BiAlS3 (space group P21/m) was studied in PET-OMAD-S (machine-learned potential), where its average volume per atom equals 22.9 Å^3/atom. Zn5AgSi (space group P4/mmm) was studied in HISS, where its average volume per atom equals 16.0 Å^3/atom. Within PBEsol, Mg3Zn4S7 (space group R3m) is found to have an average volume per atom of 20.6 Å^3/atom. TiAu3 (space group I4/mmm) was studied in PBEsol, where its average volume per atom equals 16.6 Å^3/atom. Within r²SCAN, AuCuGa2Te4 (space group I-42m) is found to have an average volume per atom of 28.7 Å^3/atom. NaRuF6 (space group R-3) (-0.5% equibiaxial strain in (0001)) was studied in PET-OMat-S (machine-learned potential) (remark: doubtful: it relaxed to a cell whose proportions differ from the given one's by over 8%), where its average volume per atom equals 16.9 Å^3/atom. Within r²SCAN, Ga5AlP6 (space group P3m1) is found to have an average volume per atom of 20.3 Å^3/atom. Within PBEsol, Sn2PbSi (space group I-42d) (-1% [110] uniaxial strain) is found to have an average volume per atom of 31.7 Å^3/atom. Within r2SCAN+rVV10, Tl3NbS4 (space group I-43m) is found to have an average volume per atom of 27.8 Å^3/atom. Within optB88-vdW, La2Cu2GeSi (space group P4mm) is found to have an average volume per atom of 21.7 Å^3/atom. Within PET-OMat-S (machine-learned potential), MoN2 (space group P63/mmc) is found to have an average volume per atom of 9.6 Å^3/atom. Within HSE06, Zr2N2O (space group C2/m) is found to have an average volume per atom of 14.6 Å^3/atom. inverse Heusler Ti2CoAl was studied in WC, where its average volume per atom equals 14.0 Å^3/atom. Within r2SCAN+D3(BJ), HfZr2Pd (space group P4/mmm) is found to have an average volume per atom of 20.1 Å^3/atom. Ca3GaO (space group Pm-3m) (-0.8% equibiaxial strain in (001)) was studied in HSEsol (remark: doubtful: the k-mesh, or the interpolation on it, may be too coarse), where its average volume per atom equals 21.1 Å^3/atom. InCrO2 (space group R-3m) was studied in r²SCAN, where its average volume per atom equals 12.7 Å^3/atom. Within rigid-ion Morse (force field), Mg3Zn3GeO8 (space group C2/m) is found to have an average volume per atom of 9.9 Å^3/atom. Within HSE06, InAl7N5AsP2 (space group Pm) is found to have an average volume per atom of 14.4 Å^3/atom. Within HISS, CuAl (space group Pm-3m) is found to have an average volume per atom of 13.2 Å^3/atom. In the lab, CuAl (C2/m) shows a volume of 14.03 Å³/atom (diffraction). In3B2P2As3 (space group R3m) was studied in PBEsol0, where its average volume per atom equals 20.6 Å^3/atom. Within HISS+SOC, Y3AsTe2 (space group P-3m1) is found to have an average volume per atom of 27.4 Å^3/atom. Within LDA, CaC2 (space group P42/mnm) is found to have an average volume per atom of 16.2 Å^3/atom. As measured, CaC2 (P-1) has a volume of 16.32 Å³/atom (diffraction). Within rigid-ion Morse (force field), ordered Mg0.5Zn0.5O (space group Cmmm) is found to have an average volume per atom of 12.4 Å^3/atom. Within BLYP, K2HgSiSe4 (space group I-42m) is found to have an average volume per atom of 30.8 Å^3/atom.